At the SevenNet-0 (machine-learned potential) level, monoclinic Cu₇Zn (space group P2/m) ((001) biaxial strain, ε∥ = +1.6%, ε⊥ = 0) shows an E(ε) − E(0) of 5.436 meV/atom and a mean biaxial stress (tension positive) of 4.215 GPa. According to LDA, rhombohedral Al₃Ga₄As₇ (space group R3m) has a formation energy from the elements of -0.40 eV/atom. At the PBEsol level, MgCuSn (space group F-43m) shows an a of 6.156 angstrom, a density of 5.881 g cm⁻³ and an average distance from each atom to its closest neighbor of 2.666 angstrom. As measured, it has a = 6.224 Å (diffraction). According to PBEsol, BiFeO3 (space group R3c) (spins ferromagnetic) has a volume per atom of 11.7 Å³/atom. As measured, BiFeO3 (R3c) has a volume of 12.46 Å³/atom (298 K, diffraction).